Q: What does r2SCAN+rVV10 give for AlN3Sc2 (space group No. 71) (+3% biaxial strain in the (001) plane, other dimensions held)?
A: The calculated lowest direct band-gap energy E_dir is 2.146 eV.

Q: What does rev-vdW-DF2 give for Pb3Se2Te (space group No. 15)?
A: The calculated electronic band gap is 0.49 eV.

Task: estimate the LDA result for HfO3Pb (space group No. 160) (+2% biaxial strain in the (0001) plane).
Answer: volume per atom 14.1 Å³/atom
When unstrained HfO3Pb (Pbam) is measured, the volume is 14.10 Å³/atom (100 K, diffraction).

Task: estimate the PBEsol result for ordered Hf0.5Zr0.5 (space group No. 187) (at 3 GPa).
Answer: volumetric change -2.657 %

Q: What does PBEsol give for ordered Al0.5In0.5GaO3 (space group No. 164)?
A: The m_e* is 0.24 m_0.

Task: estimate the PBEsol+U result for cubic perovskite BaO3Ti (+1% biaxial strain in the (001) plane).
Answer: m_e* 0.62 m_0
In the lab, BaO3Ti (P4mm) shows an electron mass of 6.5 m_e (n-type).

Q: What does Stillinger-Weber (force field) give for a sheet of WMoSe4 (+1.2% biaxial strain in its plane)?
A: The strain energy is 3.946 meV atom⁻¹ and the avg. in-plane σ_2D (tension > 0) is 1.649 N/m.

Task: estimate the MACE-MPA-0 (machine-learned potential) result for NiSb (space group No. 225).
Answer: volume per atom 18.5 Å³/atom
Measurements on NiSb (P63/mmc) find a volume of 17.28 Å³/atom (diffraction).